We ran r2SCAN on MnSeO5 in C2/c and found that its a is 6.390 angstrom, its cell length b is 8.381 angstrom, its c is 6.850 angstrom, its density ρ is 4.228 g/cm3, its ⟨dNN⟩ is 1.705 angstrom and its β angle of the conventional unit cell is 113.6 °.

Experiment gives unstrained MgGeO3 (ilmenite, R-3) a density of 4.97 g/cm³. We ran HSE06+D3 on MgGeO₃ in P2₁/m (ε_[010] = -1.5%, uniaxial) and found that its a is 5.532 angstrom, its cell length b is 2.930 angstrom, its c is 7.473 angstrom, its density ρ is 4.008 g/cm3, its ⟨dNN⟩ is 1.781 angstrom and its minimum first-shell coordination distance d_min of Ge is 1.715 angstrom.

In experiments on RuAl2 (orthorhombic TiSi2 type, Fddd), a = 8.011, b = 4.716, c = 8.788 Å (ceramic, powder XRD, on the paper's own axes). In experiments on unstrained RuAl2 (Fddd), the density is 6.206 g/cm³ (X-ray). We ran r2SCAN on C54 RuAl₂ (biaxial ε∥ = -2%, (001) plane) and found that its a is 4.612 angstrom, its cell length b is 7.820 angstrom, its c is 8.870 angstrom, its density ρ is 6.438 g/cm3, its ⟨dNN⟩ is 2.577 angstrom and its minimum first-shell coordination distance d_min of Ru is 2.577 angstrom.

We ran PBEsol on Ag₂HgSnS₃Se in Cm and found that its a is 8.256 angstrom, its cell length b is 8.133 angstrom, its c is 7.177 angstrom, its density ρ is 5.961 g/cm3 and its ⟨dNN⟩ is 2.482 angstrom.

When W3MoSi2 in Fmm2 (+2% uniaxial strain along [100]) is calculated with r2SCAN, the a is 5.001 angstrom, the cell length b is 8.360 angstrom, the c is 8.366 angstrom, the density ρ is 13.36 g/cm3, the ⟨dNN⟩ is 2.532 angstrom and the minimum first-shell coordination distance d_min of W is 2.548 angstrom.

As measured, CsPbCO3F (P-6m2) has a = 5.389, c = 5.107 Å. We ran HSE06 on CsPbCO₃F in P-6m2 and found that its a is 5.444 angstrom, its c is 4.997 angstrom, its density ρ is 5.426 g/cm3 and its ⟨dNN⟩ is 1.894 angstrom.

When HfPtSe₄ in P-1 is calculated with rev-vdW-DF2, the a is 3.743 angstrom, the cell length b is 7.242 angstrom, the c is 11.24 angstrom, the density ρ is 7.928 g/cm3 and the ⟨dNN⟩ is 2.583 angstrom.

When KLuO2 in P63/mmc (at 20 GPa) is calculated with HSE06, the a is 3.242 angstrom, the c is 11.65 angstrom, the density ρ is 7.709 g/cm3, the ⟨dNN⟩ is 2.288 angstrom, the minimum first-shell coordination distance d_min of K is 2.577 angstrom and the longest K bond length in the first coordination shell is 2.577 angstrom.

When MnFe₅CoNi in Immm (biaxial ε∥ = -1.5%, (001) plane) is calculated with PBEsol, the a is 5.467 angstrom, the cell length b is 5.538 angstrom, the c is 5.739 angstrom, the density ρ is 8.636 g/cm3, the ⟨dNN⟩ is 2.417 angstrom and the minimum first-shell coordination distance d_min of Fe is 2.417 angstrom.

As measured, C6Cl2N2S4 (P21/c) has a = 3.85, b = 7.958, c = 15.528 Å (293 K, X-ray diffraction, on the paper's own axes). We ran r2SCAN+D3(BJ) on C₆Cl₂N₂S₄ in P2₁/c (under an applied pressure of 8 GPa) and found that its a is 3.369 angstrom, its cell length b is 7.341 angstrom, its c is 15.04 angstrom, its density ρ is 2.713 g/cm3, its ⟨dNN⟩ is 1.482 angstrom and its minimum first-shell coordination distance d_min of S is 1.624 angstrom.

When Mn3Co in P63/mmc is calculated with r2SCAN, the a is 4.920 angstrom, the c is 3.907 angstrom, the density ρ is 9.075 g/cm3 and the ⟨dNN⟩ is 2.404 angstrom.

When SnZn₄Se₅ in I4/mmm (under an applied pressure of 10 GPa) is calculated with r2SCAN, the a is 3.748 angstrom, the c is 26.14 angstrom, the density ρ is 7.009 g/cm3, the ⟨dNN⟩ is 2.548 angstrom, the minimum first-shell coordination distance d_min of Sn is 2.651 angstrom and the longest Sn bond length in the first coordination shell is 2.735 angstrom.

When SnGeO4 in Cmmm (+1.2% biaxial strain in the (100) plane) is calculated with r2SCAN, the a is 6.402 angstrom, the cell length b is 6.629 angstrom, the c is 3.087 angstrom, the density ρ is 6.473 g/cm3, the ⟨dNN⟩ is 1.930 angstrom and the minimum first-shell coordination distance d_min of Ge is 1.871 angstrom.

We ran PBEsol on SrP₆ in Fddd (under an applied pressure of 1 GPa) and found that its a is 5.136 angstrom, its cell length b is 10.79 angstrom, its c is 19.49 angstrom, its density ρ is 3.361 g/cm3, its ⟨dNN⟩ is 2.366 angstrom and its minimum first-shell coordination distance d_min of Sr is 2.994 angstrom.

When NiCo₄Ge₂ in R-3m (biaxial ε∥ = -1.5%, (0001) plane) is calculated with PBEsol, the a is 3.814 angstrom, the c is 19.18 angstrom, the density ρ is 9.067 g/cm3, the ⟨dNN⟩ is 2.331 angstrom, the minimum first-shell coordination distance d_min of Co is 2.325 angstrom and the longest Co bond length in the first coordination shell is 2.732 angstrom.

We ran HSE06+D3 on Hf₄SnS₇Se₃ in P3m1 (ε_[11-20] = +2.4%, uniaxial) and found that its a is 3.672 angstrom, its c is 30.55 angstrom, its density ρ is 5.939 g/cm3, its ⟨dNN⟩ is 2.557 angstrom, its minimum first-shell coordination distance d_min of Se is 2.645 angstrom and its longest Se bond length in the first coordination shell is 2.673 angstrom.